First-principles data

## Ba₃OP₂Zn (P4/mmm), at a pressure of 1.5 GPa
evGW@r2SCAN results
computed band gap: 1.5 eV

## Cd₃GeO₄ (P1)
SevenNet-0 (machine-learned potential) results
bulk modulus B0: 49 GPa

## Ag₈Fe (I4/mmm)
HSE12 results
remark: not the ground state; doubtful
mean atomic volume: 18 Å^3/atom

## AsCsH (C2/m)
PET-MAD-S 1.6 (machine-learned potential) results
remark: without LO-TO splitting
maximum zone-center phonon frequency (no LO-TO splitting): 2006 cm^-1

## Cd₂Mg₃Pt₂ (R3̄m), keeping the Mg₃Pt₂In₂ lattice
DFT-HSE06 results
bulk modulus B0: 84 GPa

## MgCoPt2B (P4/mmm), on the lattice of MgCoNi2B
SCAN results
electronic density of states near the Fermi level (within about 0.2 eV): 0.373 states/eV per atom
spin polarization ratio near the Fermi energy: -24.25 %
largest atomic spin magnetic moment: 1.182 μ_B

## GaIn₅P₄Sb₂ (Cm), -1.6% (001) biaxial strain
DFT-HSE06 results
computed band gap: 0.5 eV

## AgAuBr₆Na₈ (Immm)
DFT-PBEsol results
me*: 0.29 mₑ

## Al₂CuSe₄ (R3̄m)
r2SCAN+rVV10 results
remark: doubtful: it includes the strain energy of another functional's geometry
heat of formation: -0.7 eV per atom

## C₂Hf₃N₃Ti₂ (R3m)
MACE-MPA-0 (machine-learned potential) results
remark: without LO-TO splitting
maximum zone-center phonon frequency (no LO-TO splitting): 564 cm^-1

## AuNiIn2 (P3m1)
DFT-PBEsol results
electronic density of states near the Fermi level (within about 0.2 eV): 0.487 states/eV per atom

## BiCaSbZn (I4/mmm), -1% (100) biaxial strain
DFT-HSE06 results
computed band gap: 0.0 eV

## ZrAl3-type Pd3In (I4/mmm), +1% biaxial strain in the (001) plane
DFT-r2SCAN results
E_strained − E_unstrained: 1.071 meV per atom
mean in-plane stress (negative in compression): 1.065 GPa

## CrCu₂ (I4/mmm)
DFT-HSE06 results
net magnetic moment μ: 0.0 μB per atom

## tetragonal CdCu₂GeSe₄, uniaxial strain ε = +1.2% along [110]
DFT-r2SCAN results
E_strained − E_unstrained: 0.694 meV per atom
applied uniaxial stress (σ > 0 for tension): 0.854 GPa

## BDyPRu₂ (Cmcm)
DFT-HSE06 results
mean atomic volume: 15 Å^3/atom

## SnMoS2Se2 (Pm)
r2SCAN+rVV10 results
minimum first-shell coordination distance d_min of S: 2.269 angstrom
distance from sulfur to the furthest atom in its first coordination sphere: 2.405 angstrom

## AuC₂GeHf₄ (P6̄m2), +3% (0001) biaxial strain
DFT-HSE06 results
computed band gap: 0.0 eV

## GaInTe₂ (I222), at a pressure of 0.5 GPa
DFT-HSE06 results
computed minimum direct energy gap: 0.395 eV

## scheelite-type PbWO4 (I41/a)
DFT-HSE06 results
computed band gap: 4.5 eV
observed: band gap = 4.7 eV (thermoluminescence and photocurrent)

## V5Ga4 (I4/mmm)
DFT-PBEsol results
heat of formation: -0.2 eV per atom

## Li2CdSiSe2Te2 (Fmm2)
SG4 results
remark: doubtful
me*: 0.24 mₑ

## Co₃IrNi₂Ru₂ (Pmmm)
PET-OMat-S (machine-learned potential) results
bulk modulus B0: 213 GPa

## TiGe2O6 (P-31m), on the lattice of ZrGe2O6
RS-DDH results
computed band gap: 3.4 eV